Simulation summary

Within DD-PBE0, CsNO2 (Cm) is found to have a calculated band gap of 7.42 eV.

Within PET-OMat-S (machine-learned potential), Gd2Si2O7 (C2/m) (at 20 GPa) (remark: without LO-TO splitting) is found to have a highest optical phonon frequency at Γ of 1052 cm-1.

Sn3S3Se2Te (P3m1) was studied in LDA, where its V/N equals 24.0 A^3/atom.

Within PBEsol, YAgSeTe (R-3m) is found to have a me* of 0.57 m_e.

Within PBEsol, TaTiFe4 (F-43m) (on the lattice of HfTiFe4) (remark: without LO-TO splitting) is found to have a highest optical phonon frequency at Γ of 383 cm-1.

Within HSE06, GaAl7N8 (Cmmm) (+1% biaxial strain in the (001) plane) is found to have a calculated minimum direct band gap of 5.050 eV.

Within HSE06, GaAlIn2As2PSb (Pm) is found to have a me* of 0.05 m_e.

Within HSE06, CaFe2As2 (P-3m1) (remark: not the ground state) is found to have a near-Fermi-level density of states (DOS, window half-width ≈ 0.2 eV) of 0.229 states/eV per atom, a DOS spin polarization near EF of -26.37 % and a maximum site-projected spin moment of 3.554 μB. In the lab, CaFe2As2 (orthorhombic low-temperature phase, Fmmm) shows an ordered moment of 0.8 μB (single crystal, for Fe, neutron diffraction).

Within PBEsol, InGaNAs (Pmc21) is found to have a bulk elastic modulus of 96 GPa.

Hg2Cd3SSe4 (Imm2) was studied in Stillinger-Weber (force field), where its polycrystalline shear modulus in the Voigt-Reuss-Hill approximation equals 27.16 GPa, its Young's modulus (Voigt–Reuss–Hill average) equals 69.83 GPa, its ν_VRH equals 0.285, its polycrystalline longitudinal sound velocity equals 3.698 km/s, its polycrystalline transverse sound velocity equals 2.026 km/s and its Debye characteristic temperature from elastic data equals 223.5 K.

Within HSE06, BaMg4Ga2Sn (P4/mmm) is found to have a V/N of 26.0 A^3/atom.

Within PBEsol, TaNi (P4/nmm) is found to have a calculated band gap of 0.00 eV.

Ti3Pt4 (I4/mmm) (+1.6% uniaxial strain along [100]) was studied in BLYP, where its near-Fermi-level density of states (DOS, window half-width ≈ 0.2 eV) equals 0.788 states/eV per atom.

Within PBEsol, CuBSe2 (I-42d) (on the lattice of CuBS2) is found to have a calculated band gap of 0.93 eV.

Within HSE06, SrRhZn (P4/nmm) is found to have a near-Fermi-level density of states (DOS, window half-width ≈ 0.2 eV) of 0.375 states/eV per atom.

Within LDA, Ta3Ni (Pm-3n) is found to have a V/N of 15.7 A^3/atom.

Within HSEsol, rock-salt NaF (Fm-3m) (-1.5% biaxial strain in the (111) plane) is found to have a calculated minimum direct band gap of 8.635 eV. In the lab, unstrained NaF (NaCl structure, Fm-3m) shows a band gap of 11.6 eV.

Within r2SCAN, CaScTaCu2 (I-4m2) is found to have a calculated band gap of 0.00 eV.

Within r2SCAN, ZrNbMoCu (F-43m) is found to have an intrinsic resistivity at 300 K of 29.2 micro-ohm cm.

Hg3SSeTe (Imm2) was studied in PET-OMat-S (machine-learned potential), where its polycrystalline shear modulus in the Voigt-Reuss-Hill approximation equals 14.08 GPa, its Young's modulus (Voigt–Reuss–Hill average) equals 37.85 GPa, its ν_VRH equals 0.344, its polycrystalline longitudinal sound velocity equals 2.827 km/s, its polycrystalline transverse sound velocity equals 1.380 km/s and its Debye characteristic temperature from elastic data equals 146.2 K.

SrCa2PbTeSe3 (Pm) was studied in HSE06 (remark: doubtful: it includes the strain energy of another functional's geometry), where its ΔH_mix relative to SrCa2PbTe4 (P2/m) and SrCa2PbSe4 (P2/m) equals 23.52 meV/atom.

Within PBEsol, Mg3ZnSn2O8 (P-3m1) is found to have an E_f of -1.92 eV atom⁻¹.

Within PET-OMat-S (machine-learned potential), Ti4IrCu (P4/mmm) (remark: without LO-TO splitting) is found to have a highest optical phonon frequency at Γ of 338 cm-1.

MnNi3S4 (P-43m) was studied in PET-OMat-S (machine-learned potential), where its polycrystalline shear modulus in the Voigt-Reuss-Hill approximation equals 21.63 GPa, its Young's modulus (Voigt–Reuss–Hill average) equals 56.60 GPa, its elastic tensor component C11 equals 94.34 GPa, its elastic tensor component C12 equals 26.63 GPa, its elastic tensor component C44 equals 15.90 GPa and its ν_VRH equals 0.308.

Within r2SCAN0, RbAsCl3F (P1) is found to have a calculated minimum direct band gap of 5.795 eV.

Within BEEF-vdW, Ti3SnH (Pm-3m) is found to have an E_f of -0.35 eV atom⁻¹.

Within HSE06, AlB2N3 (Cm) (+2% biaxial strain in the (001) plane, other dimensions held) is found to have a calculated band gap of 4.00 eV.

Cs3KAg2As2 (Pm) was studied in r2SCAN, where its V/N equals 35.4 A^3/atom.

reidite (ZrSiO4) (I41/a) was studied in LDA (remark: doubtful: it includes the strain energy of another functional's geometry), where its E_f equals -3.64 eV atom⁻¹. Measurements on ZrSiO4 (phase not stated) find a formation enthalpy of -484 kcal/mol, or -3.5 eV/atom (298 K).

Au2Pd2In (C2/m) (on the lattice of Au2Cu2In) was studied in r2SCAN+SOC, where its near-Fermi-level density of states (DOS, window half-width ≈ 0.2 eV) equals 0.332 states/eV per atom.

CuHg2InTe4 (Cm) was studied in PBEsol, where its E_f equals -0.16 eV atom⁻¹.

ZnMnP (P4/nmm) was studied in r2SCAN, where its near-Fermi-level density of states (DOS, window half-width ≈ 0.2 eV) equals 0.405 states/eV per atom, its DOS spin polarization near EF equals 53.98 % and its maximum site-projected spin moment equals 2.461 μB.